First-principles data

At the r2SCAN+rVV10 level, the trigonal AlSiCN(11-20) surface (P3m1) shows a specific surface energy of 2.87 J m-2.
At the HSE06 level, monoclinic GaIn2Cu3Se6 (C2) shows a calculated minimum direct energy gap of 0.95 eV and a calculated Eg^SOC of 0.87 eV.
According to Boltzmann equation in r2SCAN+U, cubic manganese gallium oxide (MnGa2O4) (Fd-3m) (remark: without scattering by spins) has a κL,max/κL,min at 300 K from the r²SCAN+U phonon BTE of 1.00, a r2SCAN+U BTE phonon thermal conductivity κph in the direction of poorest heat conduction at 300 K of 16.05 W/m-K and an average κ_lat (r2SCAN+U, 300 K) of 16.0 W/m-K.
At the r²SCAN level, V6MnGa (Pm-3) shows a largest local moment of 2.55 μ_B, a magnetic polarization J of 0.02 T, a magnitude of the spin polarisation P at the Fermi energy of 2 % and an energy of the lowest non-ferromagnetic order relative to the ferromagnetic state of 128 meV per magnetic atom.
According to r²SCAN, orthorhombic Ba2NaO (Cmme) has a ΔR between polarizations at 633 nm of 6 points and a color coordinate difference a* − b* of -13.8.
At the r2SCAN+rVV10 level, monoclinic Ba2GeTe2S2 (P21/m) shows a bulk modulus B0 of 32 GPa.
At the Boltzmann equation in PET-OMat, on a structure that the potential relaxed and DFT didn't level, rhombohedral copper(I) ferrite (temperature: 300) (remark: without scattering by spins) shows a bb component of the lattice thermal conductivity tensor at 300 K (BTE with MLIP force constants) of 12.15 W/m-K and a κL,c(300 K) from MLIP + phonon BTE of 26.83 W/m-K. Measurements on it find a thermal conductivity of 6 W/(m K) (304 K).
According to r²SCAN, orthorhombic copper zinc silicon selenide (Cu2ZnSiSe4) (Pmn21) has an average volume per atom of 21.1 A^3/atom.
According to r²SCAN, CaWO4 (I41/a) has a bulk modulus B0 of 84 GPa. Measurements on it find a bulk modulus of 80.54 GPa (tetragonal, 293 K, adiabatic, Hill average of single-crystal elastic constants).
According to r2SCAN+rVV10, tetragonal SnBeTl2Te4 (I-42m) has an E_form of -0.33 eV per atom.
At the anisotropic Eliashberg theory in r2SCAN level, tetragonal InNi2Pr2 (P4/mbm) shows an anisotropic Eliashberg Tc (r2SCAN) of 1.0 K.
At the HSE06 level, Ag2BiO3 (Pnn2) shows a calculated band-gap energy of 1.58 eV. Measurements on Ag2BiO3 (Pnn2) find a band gap of 1.25 eV (orthorhombic Pnn2, ceramic, spectroscopic ellipsometry).
At the r2SCAN with independent particles and HSE06's gap level, Y4Zr3O12 (P-1) (gap: HSE06, wavelength: 589, thickness: 500) shows a variation of the optical absorption onset with polarisation of 0.08 eV, an optical absorption coefficient α at 589 nm of 0.00 per μm, a theoretical maximum solar cell efficiency for a film 500 nm thick of 0.0 %, an electronic contribution to the relative permittivity at the independent-particle level of 3.93 and an Abbe value of 43.7.
At the HSE06 level, trirutile-type lithium hexafluoromolybdate(IV) shows a calculated minimum direct energy gap of 2.15 eV.
At the r²SCAN level, the (112) surface of PrZnGa3 (I-4m2) shows a WF of 4.08 eV.
At the r2SCAN, with independent particles level, Ba3Ti3O8 (C2/m) shows a k_film(193 nm) of 0.80 and a film refractive index at 193 nm of 1.90.
At the linear response in r2SCAN level, hexagonal Pt2NdB (P6222) shows an electron-phonon coupling constant λ of 0.23.
According to r²SCAN, rhombohedral Zr3Mg4 (R-3m) has an Ep,mid/Ep,max of the three principal plasma energies of 1, a solar-weighted absorptance of a planar surface of 27 %, a visible light transmission (VLT) at 10 nm film thickness of 21 %, a LSPR quality factor −ε′/ε″ (λ = 633 nm) of 0.79, a reflectivity at 633 nm of 74 % and a ΔR between polarizations at 633 nm of 4 points.
According to r²SCAN, monoclinic SnZrO4 (P2/c) (carriers: electrons, per-atom: 0.05) has a Tc at 0.05 e/atom electron doping (r2SCAN) of 25.2 K, a r2SCAN-based critical temperature for superconductivity in anisotropic theory under n-type doping of 0.05 electrons per atom of 28.1 K, an e-ph coupling parameter for 0.05 excess electrons per atom using the r²SCAN functional of 1.10 and a r2SCAN logarithmically averaged phonon energy ħω_log with 0.05 added electrons per atom of 26.7 meV.
At the AMSET without the carriers' screening of phonons (r2SCAN's bands fitted to HSE06's, without spin-orbit coupling) level, hexagonal BiBa3BO3 (P63/mmc) (temperature: 900, bands: hse06, carriers: holes, doping: 19) shows an AMSET-calculated hole mobility μh at 900 K of 1 cm² V⁻¹ s⁻¹, a hole drift mobility along the second-best axis at T = 900 K from AMSET of 0.0 cm² V⁻¹ s⁻¹, a relative contribution of polar optical phonons to hole scattering in the pure crystal at 900 K of 96 %, a hole POP scattering rate at 900 K (undoped crystal) of 891.3 per ps, a μp from AMSET at 900 K and 10¹⁹ holes/cm³ of 1 cm² V⁻¹ s⁻¹ and a σ (p = 10¹⁹ cm⁻³, 900 K, AMSET) of 2 S/cm.
According to r²SCAN, rhombohedral barium orthoarsenate (Ba3(AsO4)2) (R-3m) has an average volume per atom of 15.8 A^3/atom. Experimentally, Ba3(AsO4)2 (R-3m) has a volume of 15.63 Å³/atom (diffraction).
According to r²SCAN, rhombohedral NiCaF6 (R-3) has a G-modulus of 19 GPa and an elastic modulus of 46 GPa.
At the r²SCAN level, orthorhombic Co5Ti3 (Cmmm) shows an average volume per atom of 12.6 A^3/atom.
According to r²SCAN, tetragonal CuZr4As (I422) has a bulk modulus B0 of 123 GPa.
According to r²SCAN, tetragonal BeZn3Se4 (I-42m) has a net magnetic moment μ of 0.00 μ_B/atom.
According to r²SCAN, the (111) facet of tetragonal barium cuprate (BaCuO2) (P4/mmm) has a specific surface energy of 0.80 J m-2.
According to HSE06, orthorhombic ZrCuKS3 (Cmcm) has a net magnetic moment μ of 0.00 μ_B/atom.
At the r²SCAN level, hexagonal Zn2GdBaGe2 (P63/mmc) shows a mass density of 6.59 g/cm³, a formation energy ΔEcp relative to the most competing phases of 8 meV/atom, an E_coh of 3.45 eV per atom and an electronic density of states at the Fermi level N(EF) of 0.24 per eV per atom.
According to r²SCAN, the rhombohedral Ni6Ti7(20-25) surface (R-3m) has a WF of 3.92 eV.
According to HSE06, 1T-hafnium(IV) selenide (P-3m1) has a calculated minimum direct energy gap of 2.27 eV. Experimentally, it has a smallest direct gap of 2.02 eV (1T, reflectivity).
At the r2SCAN+DMFT at 600 K with a fixed double counting, paramagnetic, with an assumed rate for phonons level, hexagonal Co13Nd3B2 (P6/mmm) shows a dc resistivity ρ at T = 600 K (DMFT) of 86 μΩ-cm.
At the HSEsol level, orthorhombic lanthanum lutetium oxide (LaLuO3) (Pnma) (remark: without LO-TO splitting) shows a highest phonon wavenumber at q = 0 (without LO–TO splitting) of 647 cm^-1.